According to DFT (r2SCAN), CoNi2 (space group Cmcm, orthorhombic) has a formation energy of 0.0 eV per atom.
At the HSEsol level, Ca3ScNSb2 (space group Immm, orthorhombic) shows a computed band gap of 0.4 eV.
According to r2SCAN+rVV10, CoNi12Au3 (space group P4/mmm, tetragonal) has a volume of 12 Å³ per atom.
At the DFT-PBEsol level, SrCd2P2 (space group P-3m1) shows a density of 5.354 g/cm³, a mean distance to the nearest neighbour of 2.713 Å, a lattice constant a of 4.317 Å, a lattice constant c of 7.196 Å and a mean distance from the Sr site to its 6 nearest neighbours of 3.084 Å. Experimentally, SrCd2P2 (P-3m1) has a = 4.338 Å (powder, Guinier X-ray diffraction).
According to hybrid DFT (HSE06), Y3Sc2SiTe5 (space group C2/m) has a density of states within about 0.4 eV of the Fermi level of 0.251 states/eV per atom.
According to vdW-DF3-opt2, Pb4Mg2Se5Te (space group P-3m1, trigonal) (using the Pb4Cd2Se5Te cell parameters) has a computed smallest direct gap of 0.416 eV.
At the PBEsol+D3(BJ) level, MgHg4STe4 (space group Imm2, orthorhombic) (remark: doubtful: it includes the strain energy of another functional's geometry) shows a formation energy of -0.3 eV per atom.
At the DFT (r2SCAN) level, Hf5Cd4Al (space group P4/mmm, tetragonal) (+1% (001) biaxial strain) shows a strain normal to the (001) plane of -1.414 %.
At the DFT-PBEsol level, ordered Zr0.75Ti0.25O2 (space group Cmmm, orthorhombic) shows a formation energy of -3.4 eV per atom.
At the DFT (r2SCAN) level, SbGaO3 (space group Cm) shows an onset of strong absorption (10 per μm) of 4.086 eV, a reflectance at 589 nm of 14.60 %, a refractive index at 589 nm of 2.236, an extinction coefficient at 589 nm of 0.000, a refractive index at 193 nm of 2.276 and an extinction coefficient at 193 nm of 1.399.
At the DFT-PBEsol level, Cs3Na6SbAs2O12 (space group I222, orthorhombic) (remark: doubtful) shows a hole mass (harmonic mean over directions) of 2.117 m_e.
According to PET-OMat-S (machine-learned potential), VNi7 (space group Fm-3m, cubic) (+3% (001) biaxial strain, out-of-plane dimension fixed) has an energy relative to the unstrained cell of 24.86 meV/atom and a mean in-plane stress, positive in tension of 11.33 GPa.